compound & space group & case & theory & remark & result & lab value \\
\hline
SiGe & Pmm2 & +3% (001) biaxial strain, out-of-plane dimension fixed & B3LYP & - & calculated lowest direct band-gap energy E_dir 1.644 eV & - \\
SiGe3O8 & C2 & - & r2SCAN & - & calculated VBM–CBM gap 4.45 eV & - \\
Sn2NiCu3Ag2 & Pm & -4.5% [010] uniaxial strain & PBE & - & maximum distance from Ni to its first-shell neighbors 3.294 Å; mean ε_trans 2.366 % & - \\
RhRu & R-3m & (11-20) biaxial strain, ε = -1.5% & PBEsol & doubtful: the average over energy may be far from the value at the Fermi level itself, and can even change the other way & electronic density of states near the Fermi level (within about 0.2 eV) 1.012 states/eV per atom & - \\
WMoCo6 & P4/mmm & - & PBEsol & - & enthalpy of formation -0.07 eV per atom & - \\
L10 GaTi & P4/mmm & - & PET-OMAD-S (machine-learned potential) & - & C44 99.81 GPa; ν_VRH 0.272; aggregate compressional wave velocity V_P 5.505 km s⁻¹; polycrystalline shear wave velocity 3.080 km s⁻¹; Debye temperature Θ_D from the average sound velocity 412.9 K & - \\
alpha-Fe & - & relaxed from Fmmm & MEAM (force field) & - & Debye temperature Θ_D from the average sound velocity 484.2 K & Debye temperature 470 K (compiled low-temperature limit) \\
MgCd7Se8 & P3m1 & - & LDA & doubtful: it includes the strain energy of another functional's geometry & enthalpy of formation -0.61 eV per atom & - \\
stannite SnMnCu2S4 & - & - & r2SCAN+rVV10 & - & electronic density of states near the Fermi level (within about 0.2 eV) 0.034 states/eV per atom; spin polarization P close to the Fermi level 18.07 %; maximum spin magnetic moment on a single atom 4.293 μB & ordered moment 4.28 μB (single crystal, for Mn, 2 K, single-crystal neutron diffraction) \\
GeCO4 & C2 & on the lattice of SiCO4 & HSE06@PBE & - & calculated VBM–CBM gap 6.04 eV & - \\
Ni4SiGeO8 & F-43m & (001) biaxial strain, ε = -4.5% & mBJ & - & maximum spin magnetic moment on a single atom 1.771 μB & - \\
TaTiC2 & P4/mmm & - & PET-OMat-S (machine-learned potential) & - & V/N 10.7 Å^3/atom & - \\
Ta2O5 & I4/mmm & at a pressure of 6 GPa & PBEsol & - & V/N 18.2 Å^3/atom & Ta2O5 (Pmmm) at ambient pressure: volume 12.73 Å³/atom (diffraction) \\
Co3Fe & Cmmm & ε = +2.25% along [001], all other strain components zero & PBEsol & - & average distance from each atom to its closest neighbor 2.476 Å; shortest Fe–neighbor distance in the first coordination shell 2.476 Å; maximum distance from Fe to its first-shell neighbors 2.537 Å & - \\
HgCd2S3 & I-4m2 & - & vdW-DF-cx & - & V/N 25.7 Å^3/atom & - \\
NbTa2AsO10 & Pm & at a pressure of 15 GPa & PBE & - & V/N 12.6 Å^3/atom & - \\
HgCdSSe & P3m1 & - & HSE06 & - & calculated VBM–CBM gap 0.49 eV & - \\
GeSiO4 & C2/m & at a pressure of 6 GPa & HSE06@PBE & - & calculated VBM–CBM gap 5.27 eV & - \\
GaCuAsBr & I2_12_12_1 & - & MACE-MPA-0 (machine-learned potential) & - & V/N 24.8 Å^3/atom & - \\
Ta3VSe10 & Cm & - & PBE & - & enthalpy of formation -0.31 eV per atom & - \\
Ti2CN & P-3m1 & +0.75% [0001] uniaxial strain & PBE & - & mean ε_trans -0.130 % & - \\
Nb2WMoSe8 & Imm2 & +2% biaxial strain in the (010) plane & GFN1-xTB (tight binding) & - & V/N 19.2 Å^3/atom & - \\
VOCl & - & sheet, +1.2% biaxial strain in its plane & LDA & - & electronic density of states near the Fermi level (within about 0.2 eV) 0.853 states/eV per atom; spin polarization P close to the Fermi level 94.79 %; maximum spin magnetic moment on a single atom 1.469 μB & - \\
Au & - & - & PBE & - & bulk modulus K 138 GPa & bulk modulus 180 GPa (fcc) \\